crystal	symmetry	system	functional	result	observed
antifluorite Rb2Te	-	-	HSE06 under pressure (with r2SCAN+rVV10's cells and pressures)	derivative of the minimum direct HSE06 bandgap with respect to ln V -2.96 eV	-
RbMg4Bi3	P4/mmm	-	PBE	density 5.00 g/cc; atomisation energy per atom 2.16 eV atom⁻¹	-
ZnK2O2	Ibam	-	HSE06	computed direct band gap 3.71 eV	-
La3SbSe3	P4/nmm	-	r2SCAN+rVV10	average volume per atom 28.4 Å³ per atom	-
SnNiS	P2_13	-	PBE	net spin moment 0.00 μ_B/atom	-
CuLiS	P-42m	-	r2SCAN	average volume per atom 16.8 Å³ per atom	-
Li5BO4	P2_1/m	-	r2SCAN+rVV10	density 2.41 g/cc; E_hull (compound itself excluded from the hull) 65 meV atom⁻¹; atomisation energy per atom 4.83 eV atom⁻¹	-
LiCrF3	Cc	-	r2SCAN+U	net spin moment 0.80 μ_B/atom	-
Ba2EuSbO6	I4/m	-	r2SCAN+rVV10	density 7.02 g/cc; E_hull (compound itself excluded from the hull) -110 meV atom⁻¹; atomisation energy per atom 5.50 eV atom⁻¹	Ba2EuSbO6 (Fm-3m): density = 6.996 g/cm³
FeAuO2	R-3m	-	r2SCAN	density 9.55 g/cc; E_hull (compound itself excluded from the hull) 39 meV atom⁻¹; atomisation energy per atom 4.49 eV atom⁻¹	-
CrAl3O6	R3	-	r2SCANh	average volume per atom 8.7 Å³ per atom	-
Cu3O4	P21/c	-	r2SCAN+rVV10	density 6.09 g/cc; E_hull (compound itself excluded from the hull) -24 meV atom⁻¹; atomisation energy per atom 4.11 eV atom⁻¹; Fermi-level density of states 0.34 per eV per atom	-
HfN	P6_3/mmc	-	r2SCAN	density 13.55 g/cc; E_hull (compound itself excluded from the hull) 113 meV atom⁻¹; atomisation energy per atom 7.34 eV atom⁻¹; Fermi-level density of states 0.17 per eV per atom	HfN (Fm-3m): cohesive energy = 371 kcal/mol, or 8.04 eV per atom; HfN (fcc, Fm-3m): density = 13.84 g/cm³ (theoretical density)
MnMgTe2	P-3m1	double counting: following, kelvin: 600	PBEsol+DMFT at 600 K, paramagnetic	computed energy gap of the paramagnetic state from dynamical mean-field theory 1.4 eV; largest dynamically screened local magnetic moment along a single axis in the paramagnetic phase (DMFT) 4.8 μB; maximum DMFT instantaneous local moment √⟨m_z²⟩ 4.81 μB	-
CeCrB4	Pbam	-	r2SCAN	maximum magnetic moment on an individual atom 1.61 μB; spontaneous magnetization 0.00 T; absolute spin polarisation at the Fermi level 0.0 %; energy by which FM order is favored over the best competing order -20 meV per magnetic atom	-
LiBO2	Cmc2_1	-	r2SCANh	computed band gap 6.74 eV	LiBO2 (P21/c): optical gap = 7.56 eV (vacuum-UV transmission cutoff)
VFeNiO4	Imma	-	r2SCAN+U	density 5.22 g/cc; E_hull (compound itself excluded from the hull) -18 meV atom⁻¹	-
cubic double perovskite InAgCs2Br6	-	-	r2SCAN+rVV10	average volume per atom 32.9 Å³ per atom	-
V2MnO5	P-1	-	r2SCAN+U	maximum magnetic moment on an individual atom 4.07 μB; spontaneous magnetization 0.84 T; energy by which FM order is favored over the best competing order 2 meV per magnetic atom	-
Ga2Co2U	I4/mmm	-	r2SCAN	average volume per atom 16.1 Å³ per atom	-
Hg3TeI	C2/m	-	vdW-DF-cx	density 8.69 g/cc	-
VThH4	I4_1/amd	-	r2SCAN	net spin moment 0.34 μ_B/atom	-
MgTi2H6	P-3m1	-	PBE	bulk modulus B 109 GPa	-
AlSrLiAs2	Pmc2_1	-	r2SCAN	average volume per atom 22.1 Å³ per atom	-
BeNi3Si4	R3m	-	r2SCAN	density 5.19 g/cc; E_hull (compound itself excluded from the hull) 31 meV atom⁻¹; atomisation energy per atom 4.95 eV atom⁻¹; Fermi-level density of states 0.16 per eV per atom	-
TiRhP	Pnma	-	r2SCAN	net spin moment 0.00 μ_B/atom	-
SnLiF3	R3m	compare: mixture	PBEsol against the same mixture	ΔE vs. competing-phase mixture (PBEsol) 9 meV atom⁻¹	-
Cr2RbF6	Imma	-	r2SCAN+U	ΔH_f -2.96 eV atom⁻¹	-
ThAgNaS3	C2/m	-	r2SCAN+rVV10	computed band gap 2.09 eV	-
PtLu	Fm-3m	-	r2SCAN	density 13.87 g/cc; E_hull (compound itself excluded from the hull) 209 meV atom⁻¹; atomisation energy per atom 6.18 eV atom⁻¹; Fermi-level density of states 0.69 per eV per atom	-
PtRb2H4	I4/mmm	-	r2SCAN	density 4.21 g/cc; E_hull (compound itself excluded from the hull) -37 meV atom⁻¹; atomisation energy per atom 2.84 eV atom⁻¹	-
Sn3Se4	Pbam	-	PBE	ΔH_f -0.39 eV atom⁻¹	-